Computed values

Calculations on cubic Ca₂Br₃F [#224] with DFT-r2SCAN yield a mean atomic volume of 26.7 Å^3/atom.

Calculations on trigonal W₂InScO₈ [#164] (at 2 GPa) with MACE-MPA-0 (machine-learned potential) yield a mean atomic volume of 18.2 Å^3/atom.

Experimentally, CuC2N2S2 (P-1) has a volume of 17.25 Å³/atom (300 K, diffraction). Calculations on triclinic CuC₂N₂S₂ [#2] with rVV10 (remark: not the ground state) yield a mean atomic volume of 17.3 Å^3/atom.

Calculations on tetragonal CsC₂ [#139] with DFT-r2SCAN yield a mean atomic volume of 29.7 Å^3/atom.

Calculations on orthorhombic AlTaNb [#74] with r2SCAN+SOC yield a mean atomic volume of 17.6 Å^3/atom.

Calculations on trigonal ordered ZrPtSe₃.₅Te₀.₅ [#156] (uniaxial strain ∥ [11̄00]: +1.5%) with r2SCAN+D3(BJ) yield a mean atomic volume of 24.0 Å^3/atom.

With DFT-HSE06, we obtain for orthorhombic CoPS [#31] a mean atomic volume of 13.3 Å^3/atom.

Calculations on monoclinic PbSnTl₂S₃ [#8] with PET-MAD-S 1.6 (machine-learned potential) yield a mean atomic volume of 28.3 Å^3/atom.

With PET-OMAD-S (machine-learned potential), we obtain for monoclinic ZnAg₂Ca₂Sr [#12] a mean atomic volume of 25.4 Å^3/atom.

Calculations on tetragonal Ga₂GeTe [#122] (at 4 GPa) with PET-OMat-S (machine-learned potential) yield a mean atomic volume of 25.7 Å^3/atom.

Calculations on hexagonal CrAs₂ [#194] with PET-OMat-S (machine-learned potential) yield a mean atomic volume of 17.6 Å^3/atom.

Calculations on Ba2Mg3Ga [R-3m] with HSEsol yield a mean atomic volume of 30.3 Å^3/atom.

Calculations on tetragonal AgTaHf [#129] with mBEEF yield a mean atomic volume of 18.3 Å^3/atom.

With rMS-RPBEl, we obtain for orthorhombic Mo₂CSi [#25] a mean atomic volume of 12.8 Å^3/atom.

With DFT-PBEsol, we obtain for HgSb2Te2Cl2 [C2/m] a mean atomic volume of 29.1 Å^3/atom.

With PET-OMAD-S (machine-learned potential), we obtain for monoclinic Si₃Se₄ [#12] a mean atomic volume of 20.2 Å^3/atom.

With GFN1-xTB (tight binding), we obtain for rhombohedral Ga₂Al₂As₃Bi [#160] a mean atomic volume of 26.0 Å^3/atom.

With HSE03, we obtain for cubic Sn₃Rh₄Nb₄Sb [#215] ((111) in-plane biaxial strain of +0.5%) a mean atomic volume of 19.4 Å^3/atom.

In the lab, IrTa (Pmma) shows a volume of 15.47 Å³/atom (diffraction). Calculations on tetragonal IrTa [#123] with PET-MAD-S 1.6 (machine-learned potential) yield a mean atomic volume of 16.0 Å^3/atom.

With MACE-MPA-0 (machine-learned potential), we obtain for triclinic ordered Be₂Zn₀.₅Cd₀.₅Se₃ [#1] a mean atomic volume of 20.2 Å^3/atom.

Calculations on monoclinic In₆P₃SbAs₂ [#8] with DFT-PBEsol yield a mean atomic volume of 27.7 Å^3/atom.

With DFT (LDA), we obtain for Mg3ZnO4 [P3m1] a mean atomic volume of 11.6 Å^3/atom.

With MACE-MPA-0 (machine-learned potential), we obtain for Cd5S2SeTe2 [C2/m] a mean atomic volume of 24.9 Å^3/atom.

With DFT-HSE06, we obtain for monoclinic Ag₃LiGe₂O₆ [#4] a mean atomic volume of 13.7 Å^3/atom.